Computed values

NbWC (P4/nmm) | MACE-MPA-0 (machine-learned potential) | G_VRH 131.5 GPa | aggregate Young's modulus Y (VRH) 344.8 GPa | c11 487.3 GPa | c12 224.0 GPa | c13 211.6 GPa | c33 464.4 GPa
RbLaOSe (Pmm2) | MACE-MPA-0 (machine-learned potential) | G_VRH 12.20 GPa | aggregate Young's modulus Y (VRH) 32.24 GPa | polycrystalline Poisson's ratio ν (Hill average) 0.321 | longitudinal wave velocity of the polycrystalline aggregate 3.396 km/s | polycrystalline transverse sound velocity 1.744 km/s | Debye temperature ΘD from the average sound velocity 181.2 K
TiNb4Ru5 (P4/mmm) | PET-OMat-S (machine-learned potential) | G_VRH 61.43 GPa | aggregate Young's modulus Y (VRH) 168.7 GPa | c11 316.6 GPa | c12 168.4 GPa | c13 184.2 GPa | c33 288.9 GPa
TiCuAl2 (P4/mmm) | EAM (force field) (remark: doubtful: it relaxed to a cell whose proportions differ from the given one's by over 8%) | G_VRH 35.59 GPa | aggregate Young's modulus Y (VRH) 92.72 GPa | c11 110.8 GPa | c12 75.01 GPa | c13 59.97 GPa | c33 98.65 GPa
Cs3NbO8 (I-42m) | PBEsol | G_VRH 11.83 GPa | aggregate Young's modulus Y (VRH) 31.40 GPa | c11 65.05 GPa | c12 22.80 GPa | c13 15.79 GPa
BiAsSeTe2 (R3m) | PET-MAD-S 1.6+D3(BJ) (machine-learned potential) | G_VRH 19.04 GPa | aggregate Young's modulus Y (VRH) 47.91 GPa | c11 72.89 GPa | c12 21.97 GPa | c13 20.60 GPa | c33 39.15 GPa
Cd3Hg2S4Se (R3m) | revPBE+D3(BJ) | G_VRH 12.38 GPa | aggregate Young's modulus Y (VRH) 34.63 GPa | c11 79.14 GPa | c12 48.46 GPa | c13 43.02 GPa
ThTiB4 (Cmmm) | PET-MAD-S 1.6 (machine-learned potential) | G_VRH 160.9 GPa | aggregate Young's modulus Y (VRH) 371.5 GPa | polycrystalline Poisson's ratio ν (Hill average) 0.155 | longitudinal wave velocity of the polycrystalline aggregate 7.030 km/s | polycrystalline transverse sound velocity 4.494 km/s | Debye temperature ΘD from the average sound velocity 656.6 K
GaAlBN3 (P3m1) | PET-OMat-S (machine-learned potential) | G_VRH 85.81 GPa | aggregate Young's modulus Y (VRH) 226.9 GPa | c11 306.8 GPa | c12 196.2 GPa | c13 98.06 GPa | c33 530.2 GPa
Cs2BrI (P4/mmm) | PBE | G_VRH 5.64 GPa | aggregate Young's modulus Y (VRH) 14.44 GPa | c11 23.87 GPa | c12 4.27 GPa | c13 4.55 GPa
PbCaSn2O6 (P4/mmm) | LDA | G_VRH 90.63 GPa | aggregate Young's modulus Y (VRH) 232.2 GPa | c11 335.6 GPa | c12 98.57 GPa | c13 97.04 GPa
La2GeBr2 (R-3m) | LDA | G_VRH 15.92 GPa | aggregate Young's modulus Y (VRH) 40.45 GPa | c11 74.25 GPa | c12 21.84 GPa | c13 15.65 GPa
RuAl2 (I4/mmm) | vdW-DF-C09 | G_VRH 125.6 GPa | aggregate Young's modulus Y (VRH) 303.8 GPa | c11 293.7 GPa | c12 114.7 GPa | c13 115.9 GPa | c33 288.4 GPa
NaLiY2Te4 (Cm) | SevenNet-l3i5 (machine-learned potential) | G_VRH 13.94 GPa | aggregate Young's modulus Y (VRH) 34.90 GPa | polycrystalline Poisson's ratio ν (Hill average) 0.252 | longitudinal wave velocity of the polycrystalline aggregate 2.942 km/s | polycrystalline transverse sound velocity 1.694 km/s | Debye temperature ΘD from the average sound velocity 178.9 K
Zr3Mo3C2N4 (P-3m1) | PET-MAD-S 1.6 (machine-learned potential) | G_VRH 129.2 GPa | aggregate Young's modulus Y (VRH) 331.1 GPa | c11 381.0 GPa | c12 136.2 GPa | c13 183.6 GPa | c33 563.4 GPa
fluorite HfO2 | PET-OMat-S (machine-learned potential) | G_VRH 116.3 GPa | aggregate Young's modulus Y (VRH) 301.6 GPa | c11 559.4 GPa | c12 91.23 GPa | c44 69.82 GPa | polycrystalline Poisson's ratio ν (Hill average) 0.297; vs measured: HfO2 (P21/c): shear modulus = 109.2 GPa (powder, sonic resonance at room temperature), Young's modulus = 283.6 GPa (powder, sonic resonance at room temperature); HfO2 (phase not stated): Poisson's ratio = 0.25 (bulk value)